formula	space group	system	theory	result	measured
Ag2HgGeTe4	I-4	-	r2SCAN+rVV10	K$_0$ 46 GPa	-
YTiRuO$_6$	Pna2$_1$, #33	-	r²SCAN	mean atomic volume 11.4 Å³ per atom	-
BAsSe$_3$	C2/m, #12	-	r2SCAN+rVV10	mean atomic volume 22.2 Å³ per atom	-
In3SnO6	Ia-3	-	r2SCAN+rVV10	G 57 GPa; E-modulus 154 GPa	-
Ag5Zn3Al3	R3m	-	r²SCAN	K$_0$ 103 GPa	-
β-TeO2	Pbca	-	HSE06+D3	computed minimum direct band gap 3.34 eV; computed band gap including spin-orbit coupling 3.26 eV; ρ 5.89 g/cm^3; energy relative to the most stable decomposition products -62 meV per atom	optical gap = 3.7 eV (optical absorption), density = 5.9 g/cm³ (orthorhombic, 298 K)
Cs2MnO2	Ibam	temperature: 300	Boltzmann equation in the hybrid HSE06	mean relative phonon linewidth at 300 K (BTE, HSE06) 13.80 %	-
CrBO3	R-3c	temperature: 300	r²SCAN	four-phonon scattering fraction for heat-carrying modes at 300 K from the Boltzmann transport equation with r2SCAN 2.4 %; Λ$_{50}$ at 300 K (phonon BTE, r2SCAN) 74.6 nm	-
Hg$_2$PoTe	I-42d, #122	-	HSE06 with spin-orbit coupling	bandgap calculated using HSE06 with SOC 0.00 eV; signed inversion gap at the HSE06 level (positive if normal, negative if inverted) -1.44 eV; topological bandgap E$_g$,topo (HSE06) 0.00 eV	-
Sr3PbO4	R3m	-	HSE06 with spin-orbit coupling where it matters, averaged at 300 K, over all directions	average hole effective mass (HSE06) 0.48 mₑ	-
AgAt	F-43m, #216	-	r2SCAN's bands fitted to HSE06's (with spin-orbit coupling)	band gap (+) or band overlap (−) of the band structure used, in HSE06 with SOC 0.57 eV	-
almandine garnet Fe$_3$Al$_2$Si$_3$O$_{12}$	-	-	r2SCAN+U	K$_0$ 180 GPa	bulk modulus = 177.9 GPa (almandine)
NaY$_2$RuIrH$_{12}$	R3m, #160	-	r²SCAN	G 37 GPa; E-modulus 95 GPa	-
ZrTi$_3$N$_4$	Cmmm, #65	spin-orbit: if heavy	isotropic Eliashberg theory in r2SCAN	isotropic Migdal–Eliashberg critical temperature 13.1 K	-
Sr$_2$PaP$_3$	Immm, #71	-	r2SCAN+rVV10	low-frequency dielectric constant 45.5	-
CsCl-type MgAg (210) surface	-	-	r²SCAN	workfunction 3.88 eV	-
Ag3TaS4	P-43m	-	r²SCAN	magnetization M 0.00 μB/atom	-
Cs$_6$TlGaSb$_4$	P-1, #2	-	r²SCAN	lattice thermal conductivity κ$_a$ at 300 K from r2SCAN BTE calculations 0.16 W m-1 K-1; BTE-calculated b-direction phonon thermal conductivity κ$_{ph}$ at 300 K in r2SCAN 0.21 W m-1 K-1; r2SCAN BTE lattice thermal conductivity along c at 300 K 0.15 W m-1 K-1; Λ$_{50}$ at 300 K (phonon BTE, r2SCAN) 9.1 nm; Tr(κ$_L$)/3 of the isotopically pure material at 300 K (BTE, r2SCAN functional) 0.18 W m-1 K-1; four-phonon scattering fraction for heat-carrying modes at 300 K from the Boltzmann transport equation with r2SCAN 15.0 %	-
B2P2O7F2	P-3	-	r²SCAN	mean atomic volume 11.0 Å³ per atom	-
PdSnTe$_2$	I-42d, #122	-	r2SCAN+rVV10	formation energy -0.17 eV/atom	-
ThHf$_3$Zr$_4$O$_{16}$	I-4m2, #119	-	HSE	computed band gap 5.72 eV	-
CaSiTeO$_6$	P312, #149	-	HSE	magnetization M 0.00 μB/atom	-
Ti$_8$C$_7$	Fm-3m, #225	-	phonons alone in r2SCAN, at 300 K	electron λ$_{mfp}$ (300 K, r2SCAN) 23.1 nm	-
LiTiNbO$_5$	I4/m, #87	-	r²SCAN	magnetization M 0.00 μB/atom	-